DFT results

PBE+U run on Na8Ag6Fe2O9 (No. 147) finished: volume per atom = 15 Å^3/atom
PBE+D3(BJ) run on WVS2Te2 (P3m1), +4.5% biaxial strain in the (0001) plane finished: length of lattice vector a = 3.476 angstrom, c-axis lattice parameter = 12.39 angstrom, crystallographic density D_x = 7.096 g/cc, average nearest-neighbor distance ⟨d_NN⟩ = 2.524 angstrom, distance from vanadium to the closest atom in its first coordination shell = 2.383 angstrom, maximum first-shell V–neighbour separation r_max = 2.383 angstrom
vdW-DF-cx run on Fe2Co6NiSi3 (No. 139) finished: density of states N(E) averaged over approximately E_F ± 0.4 eV = 0.928 states/eV per atom, electron spin polarization in an energy window around E_F = -45.91 %, max. atomic spin moment m_s = 2.753 μB
PBE0 run on BaSrTi2O6 (P4mm) finished: calculated minimum direct energy gap = 4.418 eV [expt.: BaSrTi2O6 (alloy, Pm-3m): smallest direct gap = 3.96 eV (film, optical transmittance)]
PET-OMat-S (machine-learned potential) run on PbTiO3 (No. 221), on the lattice of PbZrO3 finished: longitudinal wave velocity of the polycrystalline aggregate = 4.626 km/s, transverse sound velocity v_t of the polycrystalline aggregate = 2.703 km/s, θ_D from the mean sound velocity = 364.5 K [expt.: unstrained PbTiO3 (P4mm): Debye temperature = 337 K (polycrystal, calorimetric, specific heat)]
MEAM (force field) run on CSi2 (C2/m), -0.8% biaxial strain in the (100) plane finished: volume per atom = 13 Å^3/atom
GGA-PBEsol run on Al3As2Sb (P3m1), -4.5% biaxial strain in the (11-20) plane, other dimensions held finished: strain energy E_s = 54.19 meV atom⁻¹, mean in-plane stress (negative in compression) = -8.327 GPa
r²SCAN run on Cr2OSI2 (No. 25), at 2 GPa finished: net magnetization = 1.0 μB/atom